First-principles data

film of cubic GaP(110) on orthorhombic YFeO3(100) by r²SCAN+rVV10 → interfacial work of separation 1.38 J m-2, d_min (film–substrate) 1.97 Å, dipole-induced potential shift at the interface 1.28 eV
SiH on HfNCl by HSE06 with r²SCAN's spin-orbit shift → theoretical energy gap of HfNCl 3.37 eV, theoretical energy gap of SiH 2.91 eV
I41/a CaWO4(001) on I41/a AgTcO4(001) by r²SCAN+rVV10 with HSE06 band edges → ΔE_v (CaWO4 relative to AgTcO4) -0.687 eV, ΔE_c (CaWO4 relative to AgTcO4) 2.38 eV
film of orthorhombic SrSnO3(001) on tetragonal CuGaSe2(110) by r²SCAN+rVV10 → interfacial work of separation 1.14 J m-2, d_min (film–substrate) 1.89 Å, dipole-induced potential shift at the interface -0.974 eV
TeO3 in P42/mnm by HSE06 → theoretical E_g (direct) 2.42 eV, theoretical band gap in the presence of spin-orbit coupling 2.42 eV [experiment: TeO3 (VF3-type rhombohedral (phase I, beta-TeO3), R-3c): band gap = 3.25 eV (powder)]
ScHfOsAl in F-43m by r²SCAN → bulk modulus B_0 156 GPa
Y3Ga8 in Immm by r²SCAN → density 6.26 g/cm3, decomposition energy ΔE_d (compound minus competing phases) 22 meV atom⁻¹, cohesive energy 3.81 eV per atom, density of states at the Fermi energy 0.26 per eV per atom
film of hexagonal Re(10-11) on orthorhombic TiSi(210), coincidence cell 2 by r²SCAN+rVV10 → interfacial work of separation 4.75 J m-2, d_min (film–substrate) 2.39 Å, work function difference (Re minus TiSi) 0.689 eV
film of rhombohedral Pt3Te4(0001) on cubic NaH(100) by r²SCAN+rVV10 → d_min (film–substrate) 3.23 Å, dipole-induced potential shift at the interface 0.592 eV
orthorhombic Pd2B(101)/cubic ZnGa2O4(111) Schottky contact by r²SCAN+rVV10 with HSE06 band edges (remark: this method failed a lab check: a barrier's change between two metals on one substrate) → electron barrier height 1.96 eV, hole barrier height 2.46 eV
Al5WO9 in P-3 by r²SCAN → formation energy -3.0 eV per atom
Pnma IrGe(001) on P63mc MgTe(11-20) by r²SCAN+rVV10 with HSE06 band edges (remark: this method failed a lab check: a barrier's change between two metals on one substrate) → electron barrier height 1.85 eV, hole barrier height 1.26 eV
I41/amd LuPO4(100) on I41/amd HfSiO4(100) by r²SCAN+rVV10 → interfacial work of separation 2.37 J m-2, d_min (film–substrate) 2.16 Å, dipole-induced potential shift at the interface -0.331 eV
NaTa0.25Sb0.75O3/PbTiO3 on SrTiO3(001) by a dielectric-dependent hybrid + spin-orbit coupling → ΔE_v (NaTa0.25Sb0.75O3 relative to PbTiO3) -1.88 eV, theoretical energy gap of NaTa0.25Sb0.75O3 4.32 eV, theoretical energy gap of PbTiO3 2.41 eV
PtS2/MoTe2 vdW heterojunction by r²SCAN+rVV10 with HSE06 band edges (remark: this method failed a lab check: barrier for holes) → ΔE_v (MoTe2 relative to PtS2) 1.67 eV
tetragonal Ba2ZrS4(001)/tetragonal BaS3(001) interface by r²SCAN+rVV10 with HSE06 band edges → ΔE_v (Ba2ZrS4 relative to BaS3) 1.81 eV, ΔE_c (Ba2ZrS4 relative to BaS3) 0.717 eV
film of cubic KZnF3(110) on cubic Ge(110), coincidence cell 2 by r²SCAN+rVV10 → interfacial work of separation 0.921 J m-2, d_min (film–substrate) 1.84 Å, dipole-induced potential shift at the interface -0.228 eV
film of hexagonal ZrTe(11-20) on cubic NaCl(100) by r²SCAN+rVV10 → d_min (film–substrate) 2.74 Å, dipole-induced potential shift at the interface 1.84 eV
cubic KF(100)/tetragonal SrMoO4(001) interface by r²SCAN+rVV10 with HSE06 band edges → ΔE_v (KF relative to SrMoO4) -1.12 eV, ΔE_c (KF relative to SrMoO4) 2.09 eV
tetragonal Ni3P(110)/cubic NaBr(100) Schottky contact by r²SCAN+rVV10 with HSE06 band edges (remark: this method failed a lab check: a barrier's change between two metals on one substrate) → electron barrier height 2.19 eV, hole barrier height 3.15 eV
cubic SnTe(100)/cubic CaTe(100) interface by r²SCAN+rVV10 with HSE06 band edges → ΔE_v (SnTe relative to CaTe) 1.11 eV, ΔE_c (SnTe relative to CaTe) -0.660 eV
Al(111) on top of Al2O3(11−20) (corundum type) by r²SCAN+rVV10 → interface distance d_int 1.79 Å
film of hexagonal Tm(10-11) on cubic ScPtSb(110) by r²SCAN+rVV10 (remark: this method failed a lab check: work of separation) → interfacial work of separation 2.51 J m-2
film of trigonal SnS2(0001) on rhombohedral SbI3(0001), coincidence cell 2 by r²SCAN+rVV10 → interfacial work of separation 0.200 J m-2, d_min (film–substrate) 3.63 Å, dipole-induced potential shift at the interface 0.0397 eV